## tetragonal FeCr2O4
r2SCAN+U results
remark: without LO-TO splitting
highest zone-center phonon frequency: 680 cm-1
experimental value: FeCr2O4 (Fd-3m): highest zone-centre phonon 674 cm⁻¹ (single crystal, Raman)

## ZnAu2SiTe4 [I-42m, no. 121]
r2SCAN+rVV10 results
remark: has imaginary modes; without LO-TO splitting
highest zone-center phonon frequency: 332 cm-1

## La2CuTi3O10 [I-4m2, no. 119]
DFT (r2SCAN) results
remark: has imaginary modes; without LO-TO splitting
highest zone-center phonon frequency: 792 cm-1

## FeV2O5 [Cmcm, no. 63]
r2SCAN+U results
remark: has imaginary modes; without LO-TO splitting
highest zone-center phonon frequency: 733 cm-1

## Lu2WO6 [P2/c, no. 13]
DFT (r2SCAN) results
remark: without LO-TO splitting
highest zone-center phonon frequency: 842 cm-1

## NaCdAsO4 [Pnma, no. 62]
DFT (r2SCAN) results
remark: without LO-TO splitting
highest zone-center phonon frequency: 873 cm-1

## SiPN3 [P21, no. 4]
DFT (r2SCAN) results
remark: without LO-TO splitting
highest zone-center phonon frequency: 1333 cm-1

## BaCa4Cu2N4 [P4/ncc]
DFT (r2SCAN) results
remark: without LO-TO splitting
highest zone-center phonon frequency: 660 cm-1

## Mg2TaVO6 [R3, no. 146]
r2SCAN+U results
remark: without LO-TO splitting
highest zone-center phonon frequency: 794 cm-1

## CsW3Cl9 [P-3, no. 147]
r2SCAN+U+rVV10 results
remark: without LO-TO splitting
highest zone-center phonon frequency: 339 cm-1

## Ba10(PO4)6S [P-3, no. 147]
DFT (r2SCAN) results
remark: without LO-TO splitting
highest zone-center phonon frequency: 1079 cm-1

## Gd2O3 [R-3c]
DFT (r2SCAN) results
remark: without LO-TO splitting
highest zone-center phonon frequency: 568 cm-1
experimental value: Gd2O3 (Ia-3): highest zone-centre phonon 569 cm⁻¹ (powder, Raman)

## Sr3ScRhO6 [R-3c, no. 167]
DFT (r2SCAN) results
remark: without LO-TO splitting
highest zone-center phonon frequency: 615 cm-1

## TlSn2(PO4)3 [R-3c, no. 167]
DFT (r2SCAN) results
remark: has imaginary modes; without LO-TO splitting
highest zone-center phonon frequency: 1215 cm-1

## BiSb3Te3S3 [Cm, no. 8]
r2SCAN+rVV10 results
remark: has imaginary modes; without LO-TO splitting
highest zone-center phonon frequency: 258 cm-1

## SrLaCuSeS2 [Cmcm]
r2SCAN+rVV10 results
remark: has imaginary modes; without LO-TO splitting
highest zone-center phonon frequency: 276 cm-1